DFT (r2SCAN) predicts that orthorhombic Sn3Ag3Sc2 in Pmmm, #47 has an Im ε_inter at ħω = 0.5 eV of 67, an Im ε_inter at ħω = 0.75 eV of 54, an Im ε_inter at ħω = 1 eV of 38, an Im ε_inter at ħω = 1.25 eV of 35, an Im ε_inter at ħω = 1.5 eV of 32 and an Im ε_inter at ħω = 2 eV of 24. r2SCAN+rVV10 predicts that C4H6N11NaO2 in C2/c has a NN O–H separation of 0.98 Å, a NN C–H separation of 1.08 Å, a shortest N–N distance of 1.29 Å, a NN C–N separation of 1.31 Å and a NN Na–O separation of 2.41 Å. r2SCAN+U+rVV10 predicts that monoclinic FePbRbBr5 in C2/c, #15 has a largest on-site spin moment (sphere-integrated) of 3.56 Bohr magnetons. DFT (r2SCAN) gives hexagonal Cs3OAt in P63/mmc, #194 a r2SCAN band gap without spin-orbit coupling of 1.92 eV. DFT (r2SCAN) gives triclinic V3Bi2Sr3O14 in P-1, #2 (remark: metallic, and in good metals electrons carry most of the heat) a ratio of bulk modulus to shear modulus of 2.31, a P-wave velocity VP of 4.25 km s⁻¹, a transverse sound velocity of 2.23 km s⁻¹, a vm of 2.49 km s⁻¹, a characteristic Debye temperature Θ of 303 K and a minimal lattice thermal conductivity (k_min) of 0.81 W/(m K). DFT (r2SCAN) gives tetragonal FeLaAsO in P4/nmm, #129 a rate of change of the band gap with pressure of -23.5 meV/GPa, a computed dE_g/d ln V of 1.88 eV, a computed hydrostatic deformation potential of the lowest direct gap (dE/d ln V) of 2.01 eV, a logarithmic volume derivative of the magnetic moment of 0.51 and a bulk modulus of elasticity of 80.1 GPa. In the lab, it shows a bulk modulus of 100 GPa (powder). DFT (r2SCAN) predicts that orthorhombic Zn5CuCa6 in Cmmm, #65 has an absorption cross section per unit volume of a small sphere in water from 400 to 700 nm of 35 μm²/μm³ and an absorption cross section per unit volume of a small sphere in water from 700 to 1350 nm of 4.9 μm²/μm³. r2SCAN+rVV10 predicts that orthorhombic U2Rb2Se5 in Cmce, #64 has a volume per atom of 29.1 Å³/atom. DFT (r2SCAN) gives InTi4N3 in P63/mmc a C11 of 412 GPa, a C12 of 103 GPa, a C13 of 111 GPa, a C33 of 359 GPa and a C44 of 139 GPa. hybrid DFT (HSE06) gives monoclinic Ac2PmCs3Te6 in C2/m, #12 (remark: 4f levels left out) a computed band gap Eg of 2.31 eV. r2SCAN+rVV10 predicts that triclinic C18H9BF10N2 in P-1, #2 has an energy above the hull (EAH) of 439 meV atom⁻¹, a cohesive energy (E_coh) of 5.15 eV per atom and a ρ of 1.90 g cm⁻³. DFT (r2SCAN) predicts that hexagonal Sn3Y5 in P63/mcm, #193 has a bulk modulus of elasticity of 64.6 GPa.